Computed values

Within r2SCAN+D3(BJ)-ATM, AlTlCu<sub>2</sub>OSe<sub>3</sub> (P1) (remark: doubtful: the gap is so narrow that the bands may be crossed or inverted) is found to have a theoretical band gap of 0.03 eV.

Within r2SCAN+D3(BJ), AgAlO2 (P63/mmc) (-0.75% biaxial strain in the (11-20) plane) is found to have a strain energy per atom of 1.777 meV/atom and a mean in-plane normal stress in the tension-positive convention of -3.537 GPa.

Within Stillinger-Weber (force field), ordered CdS<sub>0.5</sub>Se<sub>0.25</sub>Te<sub>0.25</sub> (Cm) is found to have a V/N of 27.7 Å³/atom.

Within r2SCAN meta-GGA, In<sub>4</sub>AsBi<sub>3</sub> (R3m) is found to have a near-Fermi-level density of states (DOS, window half-width ≈ 0.2 eV) of 0.069 states/eV per atom.

Within AM05+SOC, PdNi<sub>3</sub> (Pm-3m) (in the unit cell of Ni<sub>3</sub>Fe) is found to have a theoretical band gap of 0.00 eV.

Within PET-MAD-S 1.6 (machine-learned potential), GeTa<sub>3</sub>C<sub>3</sub>Sn (Amm2) is found to have an enthalpy of formation of 0.34 eV per atom.

Cd<sub>5</sub>ZnS<sub>4</sub>Te<sub>2</sub> (P1) was studied in DFT (PBEsol), where its minimum optical phonon frequency ω<sub>min</sub> at the Γ point (imaginary modes negative) equals 36.12 cm^-1.

Ta<sub>2</sub>O<sub>5</sub> (Pmmn) was studied in r2SCAN meta-GGA, where its V/N equals 13.8 Å³/atom. Measurements on Ta2O5 (Pmmm) find a volume of 12.73 Å³/atom (diffraction).

Within DFT (PBEsol), AuAsO<sub>2</sub> (P2<sub>1</sub>/m) ((001) biaxial strain, ε<sub>∥</sub> = +1.6%, ε<sub>⊥</sub> = 0) (remark: without LO-TO splitting) is found to have a highest optical phonon frequency at Γ of 634 cm^-1.

Within r2SCAN+D3(BJ), Y4AuZn2Al (R-3m) is found to have an enthalpy of formation of -0.56 eV per atom.

Within PET-MAD-S 1.6+D3(BJ) (machine-learned potential), ordered CsSr<sub>0.5</sub>Ca<sub>0.5</sub>Cl<sub>3</sub> (Fm-3m) is found to have a B<sub>0</sub> of 26 GPa.

SrP<sub>3</sub> (C2/m) was studied in HSE06 hybrid DFT, where its theoretical band gap equals 1.16 eV.

Within SCAN, ordered Mg<sub>0.5</sub>Zn<sub>0.5</sub>O (R3m) is found to have a theoretical min. direct gap of 2.146 eV. As measured, Mg0.5Zn0.5O (alloy, P63mc) has a band gap of 4.5 eV (film).

ordered In<sub>0.8</sub>Ga<sub>0.2</sub>P (I-4) (-4.5% strain applied along the [100] axis) was studied in N12-SX, where its theoretical min. direct gap equals 1.669 eV. In experiments on unstrained In0.8Ga0.2P (alloy, F-43m), the band gap is 1.54 eV (single crystal, 300 K, direct, absorption).

Ga<sub>3</sub>P<sub>2</sub>As (P3m1) (+3% (0001) biaxial strain) was studied in GFN1-xTB (tight binding), where its strain energy per atom equals 16.58 meV/atom and its mean in-plane normal stress in the tension-positive convention equals 3.691 GPa.

Within AM05, ordered Cd<sub>0.6</sub>Mg<sub>0.4</sub>Se<sub>0.4</sub>Te<sub>0.6</sub> (R3m) is found to have a V/N of 32.0 Å³/atom.

Within rVV10, PbSnSeTe (Pmn2<sub>1</sub>) is found to have a theoretical band gap of 0.54 eV.

SnIn<sub>2</sub>Te<sub>3</sub>S<sub>2</sub> (P1) was studied in PBEsol+D3 (remark: doubtful: it includes the strain energy of another functional's geometry), where its enthalpy of formation equals -0.22 eV per atom.

AlBN2 (P3m1) (-0.5% biaxial strain in the (0001) plane) was studied in PET-MAD-S 1.6 (machine-learned potential), where its V/N equals 8.1 Å³/atom.

L12 Ni<sub>3</sub>Pt (-2% (110) biaxial strain) was studied in r2SCAN meta-GGA (remark: without LO-TO splitting), where its highest optical phonon frequency at Γ equals 287 cm^-1.

Within r2SCAN meta-GGA, ZnFeRuY<sub>2</sub> (Imm2) is found to have a near-Fermi-level density of states (DOS, window half-width ≈ 0.2 eV) of 0.646 states/eV per atom, a spin polarisation near the Fermi level of -8.47 % and a maximum spin magnetic moment on a single atom of 2.595 μ_B.

Within HSE06 hybrid DFT, RuTiK<sub>2</sub>C<sub>6</sub> (Fm-3m) (remark: without LO-TO splitting) is found to have a highest optical phonon frequency at Γ of 783 cm^-1.

AuRb<sub>4</sub>Br<sub>3</sub> (Cmmm) was studied in r2SCAN meta-GGA, where its V/N equals 41.7 Å³/atom.

Within DFT (PBEsol), AlGaCu<sub>4</sub>TiSc (P4/mmm) is found to have an elastic tensor component C<sub>33</sub> of 177.7 GPa, an elastic tensor component C<sub>44</sub> of 91.47 GPa, a ν<sub>H</sub> of 0.304, a longitudinal wave velocity of the polycrystalline aggregate of 5.638 km s⁻¹, a polycrystalline shear wave velocity of 2.994 km s⁻¹ and a Debye characteristic temperature from elastic data of 416.5 K.